Within HSE06, SnZnTl2S4 in I-42m is found to have a calculated Eg (direct) of 1.27 eV and a calculated fundamental gap including spin–orbit effects of 1.05 eV. Ti3GeO8 in P2/m was studied in HSE06, where its calculated Eg (direct) equals 3.26 eV, its calculated fundamental gap including spin–orbit effects equals 3.26 eV, its ρ equals 4.74 g/cm³ and its energy above the lowest-energy combination of other phases equals 28 meV/atom. Within HSE06+D3, BaZnTe2O7 in Ama2 is found to have a calculated Eg (direct) of 3.81 eV, a calculated fundamental gap including spin–orbit effects of 3.79 eV, a ρ of 6.24 g/cm³ and an energy above the lowest-energy combination of other phases of -18 meV/atom. Ti5PtBa6O18 in P3m1 was studied in HSEsol, where its calculated Eg (direct) equals 3.65 eV, its calculated fundamental gap including spin–orbit effects equals 3.29 eV, its ρ equals 6.66 g/cm³ and its energy above the lowest-energy combination of other phases equals -4 meV/atom. Within HSE06, InSb2Se3 in P-3m1 is found to have a calculated Eg (direct) of 0.25 eV and a calculated fundamental gap including spin–orbit effects of 0.09 eV. Within HSE06, BiSrSbO6 in P312 is found to have a calculated Eg (direct) of 3.44 eV and a calculated fundamental gap including spin–orbit effects of 3.33 eV. Within r²SCAN, GeIrTe in Pbca is found to have a calculated Eg (direct) of 0.68 eV. Within HSE06, Mg4Sb2Te in I-42d is found to have a calculated Eg (direct) of 0.48 eV and a calculated fundamental gap including spin–orbit effects of 0.36 eV. BiDySe3 in R3m was studied in HSE06 (remark: 4f levels left out), where its calculated Eg (direct) equals 1.58 eV. Within HSE06, Bi2TeS5 in Cmcm is found to have a calculated Eg (direct) of 0.78 eV. In the lab, InNaO2 (R-3m) shows a band gap of 3.9 eV (rhombohedral delafossite, powder, diffuse reflectance spectroscopy). Within HSE06, InNaO2 in R-3m is found to have a calculated Eg (direct) of 3.67 eV. Experimentally, ZnTe (P63mc) has a band gap of 2.3 eV (nanostructure, micro-photoluminescence of single nanowires at room temperature). Within HSE06, wurtzite ZnTe in P63mc is found to have a calculated Eg (direct) of 2.33 eV and a calculated fundamental gap including spin–orbit effects of 2.02 eV. Within HSE06, ScCa2SbO6 in P21/c is found to have a calculated Eg (direct) of 5.94 eV and a calculated fundamental gap including spin–orbit effects of 5.76 eV. As measured, Ba2P2S6 (P21/c) has a band gap of 4.3 eV (powder, 295 K, UV-vis diffuse reflectance). Within HSE06, Ba2P2S6 in P21/c is found to have a calculated Eg (direct) of 4.25 eV, a calculated fundamental gap including spin–orbit effects of 4.25 eV, a ρ of 3.29 g/cm³ and an energy above the lowest-energy combination of other phases of -63 meV/atom. Bi3SmO4Cl4 in Pmm2 was studied in HSE06 (remark: 4f levels left out), where its calculated Eg (direct) equals 3.73 eV and its calculated fundamental gap including spin–orbit effects equals 3.38 eV. Within HSE06, Ca5Sb2Te2 in C2/m is found to have a calculated Eg (direct) of 1.06 eV and a calculated fundamental gap including spin–orbit effects of 0.97 eV.